Simulation summary

With DFT-PBE, we obtain for ordered Ta<sub>5</sub>Ge<sub>1.5</sub>Si<sub>1.5</sub> in Fmm2 a mean density of states in a window of roughly ±0.4 eV centred on E<sub>F</sub> of 0.382 states/eV per atom.
With PBE+D3(BJ), we obtain for H<sub>2</sub>KLiO<sub>2</sub> in C2 a unit-cell parameter a of 6.937 Å, a lattice parameter b of 6.870 Å, a ρ of 1.752 g/cm3, an average nearest-neighbor distance of 1.383 Å and an angle β between the conventional lattice vectors a and c of 101.4 deg.
Calculations on CoFe<sub>2</sub>Ni in P4/mmm (+0.5% biaxial strain in the (001) plane) with MEAM (force field) yield an atomic volume of 11.6 A^3/atom.
Calculations on ordered Ge<sub>0.75</sub>Si<sub>0.25</sub>O<sub>2</sub> in P2/m (+2% biaxial strain in the (100) plane) with DFT (LDA) yield an electron band mass of 0.27 m_e.
With WC, we obtain for gupeiite (Fe<sub>3</sub>Si) a magnetic moment of 1.12 μ_B/atom. Experimentally, Fe3Si (Fm-3m) has a saturation moment per atom of 1.2 μB (saturation magnetization).
With DFT (LDA), we obtain for Re1 S4 W1 in P-3m1 (remark: doubtful: it includes the strain energy of another functional's geometry) a formation enthalpy of -0.75 eV/atom.
Calculations on MoSe<sub>4</sub>Ta in P-3m1 (-1.5% biaxial strain in the (0001) plane) with PBE+D3(BJ) yield an atomic volume of 20.0 A^3/atom.
With DFT (r2SCAN), we obtain for ordered Ta<sub>0.5</sub>Nb<sub>0.5</sub>O<sub>2</sub> in Pmmm (-0.5% uniaxial strain along [010]) a unit-cell parameter a of 2.890 Å, a lattice parameter b of 6.967 Å, a lattice parameter c of 7.005 Å, a ρ of 7.956 g/cm3, an average nearest-neighbor distance of 2.002 Å and a minimum first-shell coordination distance d<sub>min</sub> of Nb of 1.992 Å.
Calculations on orthorhombic BaO<sub>3</sub>Ti (-2.4% biaxial strain in the (100) plane) with hybrid DFT (HSE06) yield a theoretical min. direct gap of 3.896 eV. Measurements on unstrained BaO3Ti (tetragonal, P4mm) find a smallest direct gap of 3.13 eV (single crystal, 298 K, from k^2 extrapolation, optical absorption edge).
With WC, we obtain for Gd<sub>2</sub>O<sub>2</sub>Se in P-3m1 (+1.5% uniaxial strain along [0001]) a magnetic moment of 2.80 μ_B/atom.
Calculations on GeSi<sub>3</sub>TaW<sub>3</sub> in Pmm2 (-1.6% biaxial strain in the (100) plane) with PET-OMAD-S (machine-learned potential) yield an elastic strain energy of 6.487 meV/atom and a mean in-plane stress (negative in compression) of -4.491 GPa.
Calculations on Al<sub>2</sub>As<sub>2</sub>InN in I-4m2 with DFT (LDA) yield an atomic volume of 18.6 A^3/atom.
With PET-OMat-S (machine-learned potential), we obtain for CuPt-ordered InGaSb2 in R3m (-1.5% biaxial strain in the (0001) plane) an elastic strain energy of 4.133 meV/atom and a mean in-plane stress (negative in compression) of -1.331 GPa.
With PBE+U, we obtain for Co3InAlO6 in Cm a magnetic moment of 0.00 μ_B/atom.
With LDA+U, we obtain for Ag<sub>6</sub>CuLiO<sub>4</sub> in C2 (remark: doubtful: the cell's symmetry or starting geometry may have kept it from a lower structure) an electron band mass of 0.57 m_e.
With DFT (LDA), we obtain for Mg2TiGeO6 in R3 (-0.5% uniaxial strain along [0001]) a mean transverse strain ε<sub>trans</sub> of 0.102 %.